Simulation summary

DFT-PBEsol gives ordered Cd0.5Mg0.5O in R-3m, #166 an electron effective mass of 0.22 electron masses.
DFT (LDA) gives ordered W0.5Mo0.5O2 in P-6m2, #187 an electron effective mass of 0.61 electron masses.
vdW-DF-C09 gives AuIn2Sb3 in P-3m1, #164 a density of states within about 0.2 eV of the Fermi level of 0.533 states/eV per atom.
DFT-PBEsol gives Pd3Mg3As4 in P-43m, #215 a density of 5.511 g/cm³, a mean distance to the nearest neighbour of 2.545 Å, a lattice constant a of 5.930 Å and a mean distance from the Pd site to its 4 nearest neighbours of 2.449 Å.
EAM (force field) gives CsCl-type iron monoaluminide (+1% uniaxial strain along [001]) an energy relative to the unstrained cell of 0.182 meV/atom and a uniaxial stress, positive in tension of 0.398 GPa.
r²SCAN+D3(BJ) predicts that bismuth bromide (BiBr3) in P6322, #182 (-1.5% biaxial strain in the (0001) plane) has a volume of 33.1 Å³ per atom. As measured, unstrained BiBr3 (C2/m) has a volume of 36.37 Å³/atom (diffraction).
TPSS gives rock-salt lithium bromide in Fm-3m, #225 (at 0.5 GPa) an electron effective mass of 0.34 electron masses.
DFT-r2SCAN predicts that Au4N3Br3 in C2, #5 has a volume of 20.3 Å³ per atom.
DFT-PBEsol predicts that a two-dimensional (2D) nanosheet of BiSbTe3 (+1% biaxial strain in its plane) has a mean distance to the nearest neighbour of 3.021 Å, a height between the outermost atoms of 7.369 Å, a shortest distance from Bi to its first shell of neighbours of 3.066 Å and a longest distance from Bi to its first shell of neighbours of 3.207 Å.
PBE+D3 predicts that ordered Ga0.8Al0.2P0.2As0.8 in I-4m2, #119 has an electron effective mass of 0.06 electron masses.
DFT (LDA) predicts that TiReFeNi in P4mm has a computed band gap of 0.00 eV.
DFT-r2SCAN gives NiFe2 in Fd-3m, #227 (remark: doubtful: it includes the strain energy of another functional's geometry) a formation energy of 0.26 eV per atom.